{"compound": "Li2O(1 1 0) surface", "space_group": "Fm-3m", "system": "4.9 Å slab", "method": "GW (G₀W₀@PBE)", "remark": "doubtful", "computed band-gap energy [eV]": 5.67, "expt.": "bulk Li2O (Fm-3m): band gap = 8.0 eV"}
{"compound": "TiMo4S8Se2", "space_group": "Cm", "system": "sheet, 1-layer", "method": "r²SCAN+D3(BJ)", "remark": "doubtful", "ionization energy [eV]": 5.90}
{"compound": "UCoGa5", "space_group": "P4/mmm", "method": "TM", "density of states N(E) averaged over approximately EF ± 0.4 eV [states/eV per atom]": 0.878}
{"compound": "BeZnSi2P4", "space_group": "Ama2", "method": "r2SCAN", "volume [Å^3/atom]": 17.9}
{"compound": "LaGa2Si2", "space_group": "P-3m1", "method": "r2SCAN", "a [angstrom]": 4.294, "unit-cell edge length c [angstrom]": 6.827, "calculated density [g/cm3]": 5.096, "mean distance to the closest neighbouring atom [angstrom]": 2.639, "shortest interatomic distance [angstrom]": 2.514}
{"compound": "UNI", "space_group": "P4/nmm", "system": "sheet, thickness of 2 layers", "method": "LDA+U", "magnetic moment per atom [μB per atom]": 0.67}
{"compound": "SrPdIn4", "space_group": "P2_1/m", "system": "lanthanum-on-strontium substitution (La_Sr), on 1 of 4 sublattice sites", "method": "r²SCAN+SOC", "density of states N(E) averaged over approximately EF ± 0.4 eV [states/eV per atom]": 0.358}
{"compound": "Ge", "system": "substitutional tellurium dopant (Te_Ge), on 1 of 32 sublattice sites", "method": "PBEsol", "density of states N(E) averaged over approximately EF ± 0.4 eV [states/eV per atom]": 0.226}
{"compound": "MnFe4Ni", "space_group": "Amm2", "method": "PET-OMat-S (machine-learned potential)", "bulk modulus [GPa]": 118}
{"compound": "Ta2Mn", "space_group": "I4/mmm", "system": "neutral manganese vacancy (V_Mn), 27-site supercell", "method": "HSE12", "density of states N(E) averaged over approximately EF ± 0.4 eV [states/eV per atom]": 0.316}
{"compound": "BeHg3S4", "space_group": "I-42m", "system": "cadmium-on-mercury substitution (Cd_Hg) (site 1 of 2), on 1 of 24 sublattice sites", "method": "PBEsol", "ΔE_sub [eV]": -0.88}
{"compound": "MgCd2Zn5O8", "space_group": "Pm", "system": "neutral cadmium-on-zinc antisite defect (Cd_Zn) (site 5 of 5), 32-site supercell", "method": "r2SCAN", "average outward relaxation of the first-neighbor shell around the defect [angstrom]": 0.173, "largest displacement magnitude among host-lattice atoms [angstrom]": 0.300}
{"compound": "Sr3PbBa2B2N6", "space_group": "I4mm", "method": "HSE06", "remark": "doubtful: it includes the strain energy of another functional's geometry", "energy relative to the composition-weighted average of Sr2BaBN3 and Pb2BaBN3 in their P4/mmm forms [meV/atom]": -38.50}
{"compound": "V2CdBr6", "space_group": "C2/m", "method": "r²SCAN+D3(BJ)-ATM", "remark": "not the ground state", "max. atomic spin moment ms [μB]": 2.709}
{"compound": "Be2HgZnTe4", "space_group": "P3m1", "method": "PBEsol", "volume [Å^3/atom]": 26.4}
{"compound": "HgZn3S3Te", "space_group": "P3m1", "system": "phosphorus-on-sulfur substitution (P_S) (next to 3 Hg and 1 Zn), on 1 of 12 sublattice sites", "method": "PBEsol+D3", "remark": "doubtful", "net spin magnetisation per cell [μB]": 0.500, "max. atomic spin moment ms [μB]": 0.035}
{"compound": "Hf4S2Se5Te", "space_group": "Pm", "system": "Sb substituting for Se (site 4 of 5), 1 in 20", "method": "rVV10", "remark": "doubtful", "ΔE_sub [eV]": 2.47}
{"compound": "Nb3Mo", "space_group": "P4/mmm", "system": "neutral niobium vacancy (V_Nb) (next to 8 Nb), 32-site supercell", "method": "r2SCAN", "density of states N(E) averaged over approximately EF ± 0.4 eV [states/eV per atom]": 1.026}
{"compound": "MgCu2SiS4", "space_group": "Pmn2_1", "system": "rhenium-on-copper substitution (Re_Cu), on 1 of 8 sublattice sites", "method": "optB86b-vdW", "computed largest eigenvalue gap in the neighborhood of the Fermi level [eV]": 0.209, "computed energy gap between occupied and unoccupied states [eV]": 0.209, "expt.": "undoped MgCu2SiS4 (Pmn21): optical gap = 3.2 eV (at an unstated temperature, by diffuse reflectance)"}
{"compound": "CaMnCl6", "space_group": "C2", "method": "r²SCAN+rVV10", "volume [Å^3/atom]": 25.7}
{"compound": "SrPtPdO6", "space_group": "P312", "method": "r2SCAN", "density of states N(E) averaged over approximately EF ± 0.2 eV [states/eV per atom]": 1.045}
{"compound": "Mg3ZnIn2(1 1 0) surface", "space_group": "P4/mmm", "system": "6.7 Å slab", "method": "PBEsol", "work function Φ [eV]": 3.88}
{"compound": "NiFe", "space_group": "R3m", "system": "platinum-on-nickel substitution (Pt_Ni) (site 3 of 4), 25% Pt-doped", "method": "PBEsol", "density of states N(E) averaged over approximately EF ± 0.4 eV [states/eV per atom]": 1.089, "spin polarisation near the Fermi level [%]": -45.26, "net spin magnetisation per cell [μB]": 12.6, "max. atomic spin moment ms [μB]": 2.703}
{"compound": "In2Al(0 0 1) surface", "space_group": "C2/c", "system": "11.1 Å slab", "method": "HSE06", "remark": "doubtful: it includes the strain energy of another functional's geometry", "surface energy per unit area [J/m^2]": 0.50}